weberite-type Ag2Te2O7 ((001)-plane biaxial strain: +1.5%) was studied in DFT (r2SCAN), where its a equals 7.400 Å, its lattice parameter b equals 10.37 Å, its lattice parameter c equals 7.451 Å, its volumetric mass density equals 6.771 g/cm^3, its average nearest-neighbor distance equals 1.997 Å and its shortest Ag–X distance (X in the first shell) equals 2.237 Å. Experimentally, Ag2Te2O7 (Imma) has a = 7.266, b = 10.143, c = 7.602 Å (on the paper's own axes). Cr1 N4 Nb1 Ta2 (R3m, #160) was studied in DFT (PBEsol) (remark: doubtful: this method may have relaxed the cell to another structure than the given one), where its electronic DOS in a window of about ±0.2 eV centered on the Fermi energy equals 0.380 states/eV per atom, its electron spin polarization in an energy window around E_F equals -38.30 % and its highest spin magnetic moment among all atomic sites equals 0.321 Bohr magnetons. Ga1 In2 N3 Ni9 (P-3m1, #164) was studied in DFT (LDA), where its electronic DOS in a window of about ±0.4 eV centered on the Fermi energy equals 0.502 states/eV per atom. Within GW (G0W0 from r2SCAN), Ga8 S3 Se5 (P3m1, #156) (pressure: 0.5 GPa) is found to have a calculated E_gap of 2.22 eV. Within rMS-RPBEl, Co1 Ir2 Nb1 (Cmcm, #63) (remark: doubtful: it includes the strain energy of another functional's geometry) is found to have a formation energy from the elements of -0.50 eV per atom. WCo2Zn (P4/mmm) (-2.4% biaxial strain in the (001) plane) was studied in DFT (LDA), where its electronic DOS in a window of about ±0.2 eV centered on the Fermi energy equals 0.768 states/eV per atom, its mean magnitude of the group velocity on the Fermi surface equals 3.758 10⁵ m/s and its mean biaxial stress (tension positive) equals -8.327 GPa. Ge3 Si4 Sn1 (Pmm2, #25) ((010)-plane biaxial strain: +1.5%) was studied in DFT (r2SCAN), where its lowest optical-branch frequency at the BZ center (negative for an imaginary mode) equals 79.27 cm^-1. Pd7 V1 (I4/mmm, #139) ((110)-plane biaxial strain: +3%) was studied in LAK, where its calculated E_gap equals 0.00 eV. Within hybrid DFT (HSE06), Cr2 K1 O8 Rb1 Sr1 (R3m, #160) ((0001)-plane biaxial strain: +4.5%) is found to have a m_e* of 2.74 mₑ. Zr2Ir2Cu (C2/c) was studied in PET-OMat-S (machine-learned potential), where its lowest optical-branch frequency at the BZ center (negative for an imaginary mode) equals 45.63 cm^-1. Within DFT (r2SCAN), L21 MnCo2Ge ((001)-plane biaxial strain: +0.8%) is found to have a magnetic moment of 1.26 μB/atom. In experiments on unstrained MnCo2Ge (Fm-3m), the saturation moment per atom is 1.232 μB. K2 Li4 O6 U1 (P-3m1, #164) was studied in DFT (PBEsol) (remark: doubtful), where its m_e* equals 4.75 mₑ.